Simulation summary

With PBEsol+DMFT, we obtain for Ga_{Al} (14-fold site) in FeAl2 [Fd-3m] (1 of 16 replaced) a long-time d-shell moment in the paramagnet (maximum over sites) of 0.357 μ_B and a largest instantaneous d-shell magnetic moment of 1.699 μ_B. Calculations on neutral V_{O} (next to 1 Ca and 1 Sn) in Ba4CaSn3O12 [Im-3m] (40-atom cell, chemical potentials of the pure elements) with OFR2 (remark: doubtful: it includes the strain energy of another functional's geometry) yield an E_form of 0.1 eV. Calculations on ordered Al0.5Ga3.5C3 [Pm] with HSE06 yield an onset of the high-absorption region (α ≥ 10/μm) of 3.274 eV, an optical reflectivity at a wavelength of 589 nm of 27.69 %, a real refractive index (589 nm) of 3.221, an optical extinction coefficient at a wavelength of 589 nm of 0.006, a real refractive index (193 nm) of 2.564 and an optical extinction coefficient at a wavelength of 193 nm of 2.148. Calculations on the (110) surface of Ti5Mo3 [P4/mmm] (11.2 Å film) with LDA yield a DOS within ~0.2 eV of E_F of 1.424 states/eV per atom. With SevenNet-0 (machine-learned potential), we obtain for FeCoNi2 [P-3m1] a G_VRH of 74.74 GPa, a polycrystalline Young's modulus (Hill) of 198.1 GPa, an elastic constant C11 of 238.2 GPa, an elastic constant C12 of 128.6 GPa, an elastic constant C13 of 143.0 GPa and an elastic constant C33 of 488.5 GPa. Calculations on Zn_{Au} (site 1 of 3) in AuSnSb [R3] (1 of 12 replaced) with GGA-PBEsol yield a DOS within ~0.4 eV of E_F of 0.452 states/eV per atom. With HISS+SOC, we obtain for an AgCuAl2Se4(100) slab [I-42m] (slab thickness = 14.0 Å) a theoretical bandgap of 1.7 eV. Experiment gives PbSeO4 (P21/c) a volume of 14.95 Å³/atom (diffraction). Calculations on PbSeO4 [P21/c] with r²SCAN yield a mean atomic volume of 15 Å³ per atom. With PET-OMat-S (machine-learned potential), we obtain for Y2PTe [P6_3/mmc] a G_VRH of 45.36 GPa, a polycrystalline Young's modulus (Hill) of 112.2 GPa, an elastic constant C11 of 117.8 GPa, an elastic constant C12 of 37.89 GPa, an elastic constant C13 of 50.48 GPa and an elastic constant C33 of 127.9 GPa. Calculations on Al_{Si} (site 1 of 10) in SnSi5 [P3m1] (1 of 30 replaced) with r²SCAN yield a DOS within ~0.4 eV of E_F of 0.077 states/eV per atom. Calculations on neutral V_{S} (site 5 of 10) in KTaS5 [P2_1/c] (56-atom simulation cell) with GGA-PBEsol yield a theoretical width of the largest electronic gap close to E_F of 1.098 eV and a theoretical gap between the highest occupied and lowest unoccupied levels of 1.098 eV. With GGA-PBEsol, we obtain for Mo_{Ru} in Lu2Ru2O7 [Fd-3m] (1 of 8 replaced) a substitution energy of -2.9 eV. With LDA, we obtain for neutral V_{Se} in Nb2SSeTe2 [P3m1] (24-atom cell, chemical potentials of the pure elements) (remark: doubtful: it includes the strain energy of another functional's geometry) an E_form of 2.6 eV. Calculations on Ba_{La} in La4AgGa [P4/mcc] (1 of 16 replaced) with GGA-PBEsol yield a substitution energy of 0.6 eV. With r²SCAN, we obtain for neutral H_{i} in Ga5AlAs2Sb4 [Pmm2] (24-atom simulation cell) a displacement d_max of the most displaced host atom of 0.436 angstrom. With LDA, we obtain for Zn15CdS10Te6 [P3m1] (middle pair) (remark: doubtful: it includes the strain energy of another functional's geometry) a pairwise interaction energy ΔE_int (positive = repulsive) of -0.042 eV. With HSE06, we obtain for a (001) slab of AlP (aluminum monophosphide) [P4_2/mnm] (slab thickness = 3.9 Å) an ionization energy of 6.5 eV. With SG4, we obtain for Sc2ZrCoCu2Al3 [Amm2] a mean atomic volume of 16 Å³ per atom. Calculations on Ge_{Si} (site 1 of 3) in La2Pt3AgSi4 [P-4m2] (12.5% Ge doping) with rVV10 yield a DOS within ~0.4 eV of E_F of 0.462 states/eV per atom. With r²SCAN, we obtain for neutral V_{Sn} (site 1 of 4) in Sn4GeSi9 [Cm] (42-atom simulation cell) an average outward relaxation of the first-neighbor shell around the defect of -0.521 angstrom and a displacement d_max of the most displaced host atom of 0.554 angstrom. Calculations on Zr3Ta2C5 [C2/m] with GGA-PBEsol (remark: without LO-TO splitting) yield a highest optical phonon frequency at Γ of 657 1/cm. Calculations on the (100) surface of La2Pt2In [P4/mbm] (3.9 Å film) with r²SCAN yield an electron work function of 2.2 eV. Calculations on rhombohedral NdOF [R-3m] with PBEsol+SOC yield a net magnetic moment μ of 1.0 μ_B/atom. Calculations on Zr2Ti2VN5 [I4mm] with r²SCAN yield a length of lattice vector a of 3.097 angstrom and a length of lattice vector c of 21.95 angstrom. Calculations on TiNb4Mo5 [P4/mmm] with rVV10 (remark: doubtful: it includes the strain energy of another functional's geometry) yield an enthalpy of formation of -0.1 eV per atom. Calculations on a (001) slab of KMnO4 (permanganate of potash) [Pnma] (slab thickness = 11.1 Å) with LDA+U yield an ionization energy of 7.7 eV. Calculations on Mn2Fe9Co [P-6m2] with HSE06 (remark: not the ground state) yield an enthalpy of formation of 0.1 eV per atom. With r²SCAN+rVV10, we obtain for Ca substituting for Ba (site 2 of 2) in 6H-BaFeO3 [P63/mmc] (1 in 6) (remark: doubtful: it includes the strain energy of another functional's geometry) a substitution energy of 0.6 eV. In experiments on bulk InSb (zincblende, F-43m), the band gap is 0.18 eV (298 K). With SCAN, we obtain for a (101) slab of InSb (indium monoantimonide) [P4_2/mnm] (slab thickness = 12.0 Å) a theoretical minimum direct energy gap of 0.780 eV. With GGA-PBEsol, we obtain for CaPb2Te3 [P-3m1] an effective mass of electrons of 0.16 m_0. Calculations on P_{S} (3-fold site) in LaCr6S8 [R-3] (1 of 16 replaced) with revTPSS yield a DOS within ~0.4 eV of E_F of 0.414 states/eV per atom. With r²SCAN, we obtain for Hf substituting for Nb (next to 12 Co, 1 Nb and 3 W) in TaNb2WCo8 [P3m1] (1 in 6) a substitution energy of -0.4 eV.